Simulation summary

We ran DFT (LDA) on B6N5As in R32 and found that its computed minimum direct energy gap is 1.507 eV.
We ran DFT-PBEsol on MgZnO2 in R3m (+2.4% [11-20] uniaxial strain, lateral dimensions fixed) and found that its computed minimum direct energy gap is 1.460 eV. In the lab, MgZnO2 (alloy, P63mc) shows a band gap of 4.5 eV (film).
When rock-salt HgTe in Fm-3m is calculated with DFT-PBEsol, the heat of formation is -0.06 eV atom⁻¹. Experimentally, HgTe (F-43m) has a formation enthalpy of -7.6 kcal/mol, or -0.165 eV/atom (298 K).
When BeLa2Sb2Te in P-6m2 is calculated with r2SCAN+SOC, the harmonic average of the effective mass of holes over crystal directions is 0.425 mₑ.
We ran PET-OMat-S (machine-learned potential) on V4Pd2AlBi in Cm and found that its lowest ω_opt(Γ) (< 0 if imaginary) is 78.09 1/cm.
We ran PET-MAD-S 1.6 (machine-learned potential) on AlBN2 in P3m1 ((0001) in-plane biaxial strain of -4.5%, no out-of-plane cell relaxation) and found that its strain energy E_s is 75.39 meV/atom and its mean biaxial stress (tension positive) is -36.38 GPa.
When CsScMoWO8 in P3m1 is calculated with DFT-PBE, the computed minimum direct energy gap is 3.811 eV.
We ran PET-OMat-S (machine-learned potential) on MnCoNi2 in Pmmm and found that its atomic volume is 11.4 Å³ per atom.
When Ga3AlNSb3 in P3m1 is calculated with DFT-PBE, the heat of formation is 0.12 eV atom⁻¹.
We ran DFT-PBE on NaBiF2Br2 in P4mm (+1% isotropic strain within the (001) plane) and found that its lattice constant a is 4.143 angstrom, its c-axis lattice parameter is 7.103 angstrom, its crystallographic density D_x is 5.854 g/cm3, its mean nearest-neighbour (NN) spacing is 2.669 angstrom, its shortest center-to-vertex distance in the Na coordination polyhedron is 2.527 angstrom and its largest Na–ligand distance in the first coordination shell is 2.527 angstrom.
When orthorhombic SnSe in Pnma is calculated with DFT (LDA), the atomic volume is 25.6 Å³ per atom. When SnSe (Fm-3m) is measured, the volume is 27.27 Å³/atom (diffraction).
We ran DFT-r2SCAN on Cs2Li3CoO4 in Ibam and found that its highest spin magnetic moment among all atomic sites is 2.880 μB.
We ran r2SCAN+D4 on AgCu in P3m1 and found that its near-Fermi-level density of states (DOS, window half-width ≈ 0.2 eV) is 0.273 states/eV per atom and its mean Fermi velocity ⟨v_F⟩ is 11.87 10⁵ m/s.
We ran DFT-PBEsol on Hf2TiVO8 in P2 (+2.4% uniaxial strain along [010]) and found that its highest spin magnetic moment among all atomic sites is 0.935 μB, its strain energy E_s is 3.217 meV/atom and its uniaxial tensile stress (negative in compression) is 3.539 GPa.
When InGaBi2 in P-4m2 is calculated with WC (remark: doubtful), the near-Fermi-level density of states (DOS, window half-width ≈ 0.2 eV) is 0.119 states/eV per atom.
We ran DFT-PBE on LiAg2O6 in P321 (using the LiAg2F6 cell parameters) and found that its near-Fermi-level density of states (DOS, window half-width ≈ 0.2 eV) is 1.556 states/eV per atom.